compound  space group  case  method  remark  result  measured
Sc6RhTe2  P-62m  -  r²SCAN  -  enthalpy of formation -0.87 eV/atom  -
Li2CuSn2  I41/amd  (100) facet  r2SCAN+rVV10  -  workfunction 4.13 eV  -
BeHgSn2As4  I-42m  -  r2SCAN+rVV10  -  shear elastic modulus 36 GPa; Young's modulus 90 GPa  -
In3GaP4  I-42m  -  HSE06  -  theoretical band-gap energy 1.67 eV  In0.75Ga0.25P (P63mc): band gap 1.6 eV (nanostructure, 10 K, photoluminescence assigned to band-to-band emission)
HfZr4N  C2/c  -  r²SCAN  -  enthalpy of formation -0.67 eV/atom  -
HfZr4C4  C2/m  -  r²SCAN  -  mean interband contribution to Im ε between 800 and 2500 nm 18.1; average 700–1350 nm optical absorption per particle volume for a small spherical nanoparticle in water 6.7 μm² per μm³; average 400–700 nm optical absorption per particle volume for a small spherical nanoparticle in water 13.6 μm² per μm³  -
Ag4Mn3O8  R32  -  r²SCAN  -  enthalpy of formation -1.29 eV/atom  -
tungsten hemiboride  I4/m  -  PBEsol  -  ρ 17.26 g/cm^3; ΔE vs. competing phases -14 meV atom⁻¹; Fermi-level density of states 0.59 per eV per atom  W2B (tetragonal, I4/mcm): density 17.09 g/cm³ (theoretical (X-ray) density)
Ca3Ti2O7  Cmcm  -  r²SCAN  -  net magnetic moment μ 0.00 Bohr magnetons per atom  -
CaMoN3  C2/m  -  r²SCAN  -  ρ 4.24 g/cm^3; ΔE vs. competing phases 117 meV atom⁻¹; energy of cohesion 5.17 eV/atom  -
Cd3SiO5  P4/nmm  -  r²SCAN  -  net magnetic moment μ 0.00 Bohr magnetons per atom  -
MgNi4O8  R-3m  temperature: 300  Boltzmann equation in r2SCAN+U  without scattering by spins  mean phonon thermal conductivity κ_ph at 300 K calculated using r2SCAN with a Hubbard U correction 31.33 W/m-K; smallest principal value of the lattice thermal conductivity tensor at 300 K from the Boltzmann transport equation with r²SCAN+U 15.08 W/m-K; lattice thermal conductivity anisotropy κ_max/κ_min at 300 K (r2SCAN+U, BTE) 2.62  -
Hf2CBi  P63/mmc  spin-orbit: if heavy  the bands' velocities (r2SCAN, with PBEsol's spin-orbit correction)  -  plasma frequency ω_p (r²SCAN, with any spin-orbit correction) 5.30 eV  -
Zr2AlGe  P21/m  -  r²SCAN  -  enthalpy of formation -0.77 eV/atom  -
PuNi2Ge2  I4/mmm  gap: HSE06, wavelength: 248, period: 100, width: 30, height: 225  Meep, on r2SCAN  -  ER of the wire-grid polarizer (WGP) at 248 nm 57.2 dB; wire-grid transmission for the passed polarisation at 248 nm 29 %  -
SrCu5P2  R-3m  -  r²SCAN  -  theoretical band-gap energy 0.00 eV  -